First-principles data

Compound & Space group & System & Method & Remark & Result & measured \\
\hline
monoclinic Al₂BNP₂ & Cm, monoclinic & - & PET-MAD-S 1.6 (machine-learned potential) & - & formation energy -0.65 eV per atom & - \\
orthorhombic Ta₂NbWRu₂ & Cmmm, orthorhombic & pressurized to 10 GPa & DFT (PBEsol) & without LO-TO splitting & highest zone-center phonon 258 cm⁻¹ & - \\
tetragonal AgGa₅S₄Se₄ & P4̄2m, tetragonal & - & DFT (PBEsol) & - & electron effective mass 0.16 electron masses & - \\
rock-salt tantalum(II) oxide & - & - & DFT-LDA & - & density of states within about 0.2 eV of the Fermi level 0.629 states/eV per atom; mean Fermi velocity 8.289 10⁵ m/s & - \\
tetragonal germanium oxide (GeO₂) & I4̄2d, tetragonal & - & PET-OMAD-S+D3(BJ) (machine-learned potential) & - & volume 15.5 Å³ per atom & GeO2 (P42/mnm): volume = 9.26 Å³/atom (diffraction) \\
trigonal In₃BN₃P & P3m1, trigonal & - & AM05 & - & volume 14.7 Å³ per atom & - \\
wurtzite zinc(II) selenide & - & +2% biaxial strain parallel to (112̄0), zero out-of-plane strain & GW (G₀W₀@HSE06) & - & calculated band gap 2.70 eV & unstrained ZnSe (wurtzite, P63mc): band gap = 2.83 eV (300 K, direct) \\
hexagonal Ti₆ZnSb₂ & P6̄2m, hexagonal & - & HISS+SOC & - & density of states within about 0.2 eV of the Fermi level 0.540 states/eV per atom & - \\
cubic MgPtSn & F4̄3m, cubic & - & hybrid DFT (HSE06) & - & elastic constant C44 35.48 GPa; Poisson's ratio (Hill average) 0.346; longitudinal speed of sound in a polycrystal 4.036 km/s; transverse speed of sound in a polycrystal 1.956 km/s; elastic Debye temperature 237.9 K & - \\
orthorhombic HfTi₂N₂ & Immm, orthorhombic & pressurized to 10 GPa & DFT (PBEsol) & - & density of states within about 0.2 eV of the Fermi level 0.383 states/eV per atom & - \\
tetragonal K₂RbOBr & P4/mmm, tetragonal & - & DFT (r2SCAN) & without LO-TO splitting & highest zone-center phonon 252 cm⁻¹ & - \\
monoclinic V₄Ni & C2/m, monoclinic & - & MEAM (force field) & - & lowest optical phonon at the zone centre (negative if imaginary) 145.4 cm⁻¹ & - \\
CaLuLiS3 & C2/m & - & PET-MAD-S 1.6 (machine-learned potential) & - & bulk modulus 62 GPa & - \\
tetragonal CaCuRuGe₂ & I4̄m2, tetragonal & - & GAM & - & density of states within about 0.2 eV of the Fermi level 0.620 states/eV per atom & - \\
RbTaF6 & Fm-3m & +1% uniaxial strain along [001] & PET-OMat-S (machine-learned potential) & - & volume 27.0 Å³ per atom & - \\
Ca2PdCuP2 & P-6m2 & - & DFT (r2SCAN) & doubtful: the k-mesh, or the interpolation on it, may be too coarse & resistivity from phonons at 300 K (along c) 5298 μΩ cm & - \\
tetragonal Y₆InAgZn₄ & I4/mmm, tetragonal & - & vdW-DF2 & - & density of states within about 0.4 eV of the Fermi level 0.934 states/eV per atom; energy of mixing from Y3AgZn2 and Y3InZn2 in the P4/mmm structure 5.571 meV/atom & - \\
tetragonal YCrSi & P4/nmm, tetragonal & - & DFT (PBEsol) & not the ground state; doubtful; without LO-TO splitting & highest zone-center phonon 384 cm⁻¹ & - \\
NiTa2O6 & C2/m & - & DFT (r2SCAN) & - & magnetic moment 0.22 μB per atom & - \\
rhombohedral Pb₃SnS₃Se & R3m, rhombohedral & - & hybrid DFT (HSE06) & doubtful: the cell may not be fully relaxed & calculated band gap 0.54 eV & - \\
tetragonal CaHfCu₂ & P4/mmm, tetragonal & - & hybrid DFT (HSE06) & - & calculated band gap 0.00 eV & - \\
ScMoFe4 & F-43m & - & DFT (r2SCAN) & doubtful & density of states within about 0.2 eV of the Fermi level 1.093 states/eV per atom; spin polarisation near the Fermi level 43.96 %; largest spin moment on one atom 2.536 μB & - \\
cubic Y₂PtAg & Fm3̄m, cubic & - & DFT (PBEsol) & - & elastic Debye temperature 228.4 K & - \\
monoclinic KNa₂POS₃ & Cm, monoclinic & pressurized to 0.5 GPa & DFT (r2SCAN) & - & volume 21.5 Å³ per atom & - \\
trigonal Ru₂W₃CN₄ & P3m1, trigonal & - & DFT (PBEsol) & without LO-TO splitting & highest zone-center phonon 725 cm⁻¹ & - \\
orthorhombic Al₆PAs₄Sb & Pmm2, orthorhombic & - & DFT-LDA & doubtful: it includes the strain energy of another functional's geometry & formation energy -0.42 eV per atom & - \\
Tl2SCl6 & Immm & - & HISS & - & bulk modulus 16 GPa & - \\
orthorhombic osmium diboride & Pmmn, orthorhombic & pressurized to 3 GPa & hybrid DFT (HSE06) & - & density of states within about 0.2 eV of the Fermi level 0.132 states/eV per atom & - \\
WMo & P21/m & - & PET-OMAD-S (machine-learned potential) & - & energy relative to the Cmmm structure -0.53 meV/atom & - \\
Li3IrO4 & Cmmm & - & SevenNet-l3i5 (machine-learned potential) & not the ground state & shear modulus (Hill average) 40.13 GPa; Young's modulus (Hill average) 106.4 GPa; Poisson's ratio (Hill average) 0.326; longitudinal speed of sound in a polycrystal 5.016 km/s; transverse speed of sound in a polycrystal 2.551 km/s; elastic Debye temperature 404.4 K & - \\
trigonal CSi₅ & P3m1, trigonal & - & DFT (PBEsol) & - & elastic Debye temperature 615.6 K & - \\
SrGa2O4 & P21/m & - & DFT (PBEsol) & - & bulk modulus 135 GPa & - \\